Computed values

InZnAs in F-43m by SevenNet-l3i5 (machine-learned potential) → lowest optical phonon at the zone centre (negative if imaginary) 47.31 cm⁻¹
Ti2Mo2CN in I-4m2, #119 by DFT (PBEsol) → formation energy -0.69 eV/atom
NbWS2Se2 in P-6m2, #187, at 2 GPa by PBE+D3(BJ) → density of states within about 0.2 eV of the Fermi level 0.484 states/eV per atom
NbAs in P-6m2, #187 by rSCAN → volume 17.5 Å³/atom; vs measured: NbAs (I41md): volume 17.39 Å³/atom (diffraction)
Pt in Fm-3m by TPSS → volume 15.4 Å³/atom; vs measured: volume 15.08 Å³/atom (diffraction)
cubic CaZrO3 in Pm-3m, at 1.5 GPa by DFT-LDA → mean electron effective mass 0.49 m_e
wurtzite AlP, at 2 GPa by DFT (PBEsol) → lowest optical phonon at the zone centre (negative if imaginary) 93.64 cm⁻¹, mean electronic relative permittivity 8.396, long-wavelength refractive index (mean over directions) 2.898, birefringence (extraordinary less ordinary index) 0.065; vs measured: AlP (cubic, F-43m) at ambient pressure: electronic permittivity 7.4; AlP (zincblende, F-43m) at ambient pressure: refractive index 3 (298 K)
Te-I, +0.8% biaxial strain in the (0001) plane by rev-vdW-DF2 → lowest optical phonon at the zone centre (negative if imaginary) 81.56 cm⁻¹
SiGe in R3m, +2.4% biaxial strain in the (0001) plane by PET-MAD-S 1.6 (machine-learned potential) → volume 22.2 Å³/atom
GeSn4 in R-3m, #166 by GFN1-xTB (tight binding) → volume 31.8 Å³/atom
HfPtSe4 in P2/m, #10, -2% biaxial strain in the (100) plane by PBE+D3(BJ) → lattice constant a 6.000 Å, lattice constant b 3.666 Å, lattice constant c 5.977 Å, density 8.716 g/cm³, mean distance to the nearest neighbour 2.570 Å, shortest distance from Hf to its first shell of neighbours 2.639 Å
MgScSe2I in I-4m2 by PET-MAD-S 1.6 (machine-learned potential) → formation energy -1.43 eV/atom